Simulation summary

| compound | space group | case | experimental value | functional | remark | result |
|---|---|---|---|---|---|---|
| LiNiZr2F11 | C2/m, No. 12 | - | - | PBE+U | - | E_f -3.65 eV/atom |
| hexagonal rubidium antimonide | P6_3/mmc, No. 194 | - | - | r2SCAN meta-GGA | - | volume per atom 49.4 Å^3/atom |
| Ga5P3As2 | R3m, No. 160 | uniaxial strain ε = -1.5% along [1-100] | - | PET-OMat-S (machine-learned potential) | - | volume per atom 21.8 Å^3/atom |
| Hf2TiVO8 | P2/m, No. 10 | - | - | DFT (PBE) | - | E_f -3.06 eV/atom |
| boron nitride (BN) | - | atomically thin sheet, under an in-plane biaxial strain of +0.75% | - | GFN1-xTB (tight binding) | - | computed VBM–CBM gap 4.15 eV |
| rock-salt indium phosphide | - | - | InP (zinc blende, F-43m): highest zone-centre phonon 305 cm⁻¹ (single crystal, 300 K, Raman scattering) | DFT (PBE) | without LO-TO splitting | highest Γ-point phonon frequency 151 1/cm |
| LaSnAlTiO6 | F-43m, No. 216 | - | - | DFT (PBE) | - | E_f -2.75 eV/atom |
| wurtzite beryllium selenide | - | - | BeSe (F-43m): band gap 4.0 eV | GW (G0W0@PBE) | - | computed VBM–CBM gap 4.51 eV |
| Al4TeSeS2 | P3m1, No. 156 | uniaxial strain ε = -1.5% along [1-100] | - | PBE+D3(BJ) | doubtful: the gap is so narrow that the bands may be crossed or inverted | computed VBM–CBM gap 0.04 eV |
| NaAuCl2 | P3m1 | - | - | DFT (PBE) | - | minimum optical phonon frequency ω_min at the Γ point (imaginary modes negative) -44.71 1/cm |
| LaYAl2O6 | R32, No. 155 | +1% isotropic strain within the (0001) plane | - | MACE-MPA-0 (machine-learned potential) | - | elastic strain energy 2.966 meV/atom; mean biaxial stress (tension positive) 4.338 GPa |
| Nb2CAl MAX phase | - | - | - | LAK | - | DOS within ~0.2 eV of EF 0.350 states/eV per atom |